Computed values

| crystal | space group | case | functional | remark | result | observed |
|---|---|---|---|---|---|---|
| MgTe | Fm-3m | (110) surface, 16.7 Å film | PBE0@PBE | - | electron affinity 3.76 eV | - |
| rubidium molybdenum telluride RbMo3Te3 | No. 176 | - | WC | - | theoretical gap between filled and empty levels 0.000 eV | - |
| MoGeSi | I4mm | (100) surface, 6.6 Å film | GGA-PBEsol | doubtful: it includes the strain energy of another functional's geometry | surface energy 2.55 J/m2 | - |
| PbSnF4 (lead tin tetrafluoride) | No. 20 | In atom occupying a Sn lattice site (In_Sn), sublattice concentration 1/4 | DFT-LDA | - | largest spin moment on one atom 0.749 μB | - |
| NiFe intermetallic | No. 12 | - | GGA-PBEsol | - | magnetic moment 1.58 μB/atom | Fe0.5Ni0.5 (alloy, Fm-3m): saturation moment per atom 1.65 μB (magnetisation) |
| Zr3Se2S4 | - | freestanding sheet | DFT-LDA | - | ionization potential 6.29 eV | - |
| indium aluminum oxide InAlO3 | No. 12 | - | GGA-PBEsol | doubtful | hole mass (harmonic mean over directions) 5.629 m_e | - |
| PtPdGeSi | No. 31 | (100) slab, film 7.2 angstroms in thickness | GGA-PBE | - | work function 4.65 eV | - |
| PtNiSi2 | P4mm | (110) surface, 9.2 Å film | DFT-LDA | doubtful: it includes the strain energy of another functional's geometry | surface energy 1.03 J/m2 | - |
| anhydrite (anhydrous calcium sulfate) | No. 63 | (100) slab, film 7.0 angstroms in thickness | r²SCAN | - | electron affinity 1.34 eV | - |
| cesium cobalt fluoride Cs3CoF6 | No. 225 | - | r²SCAN | not the ground state | magnetic moment 0.40 μB/atom | - |
| LiGaTe2 (lithium gallium ditelluride) | No. 160 | Hg atom occupying a Li lattice site (Hg_Li), dopant: Hg, 7.69% | GGA-PBE | - | lattice constant a 4.432 Å; lattice constant c 21.83 Å; mean distance from the doped site to its 4 nearest neighbours 2.882 Å; change in volume per atom 1.029 % | - |
| ZnO | P42/mnm | neutral Zn vacancy, under +3% of biaxial strain in the (001) plane, 32-atom cell | BLYP+D3(BJ) | doubtful: the moment doesn't fit the electron count, so bands are partly filled on this k-mesh | theoretical widest gap near the Fermi level 1.194 eV; theoretical gap between filled and empty levels 0.000 eV | undoped ZnO (phase not stated): band gap 3.25 eV (host of activated phosphor) |
| Cs2PdHgICl5 | No. 107 | - | PW91 | - | formation energy -1.32 eV/atom | - |
| indium silver gold oxide In2AgAu5O4 | No. 6 | - | PW91 | doubtful: it includes the strain energy of another functional's geometry | energy of mixing from InAu3O2 and InAg3O2 in the Pmma structure -6.245 meV/atom | - |
| A15 V3Ir | - | Fe atom occupying an Ir lattice site (Fe_Ir), sublattice concentration 1/8 | DFT-LDA | - | substitution energy 1.02 eV | - |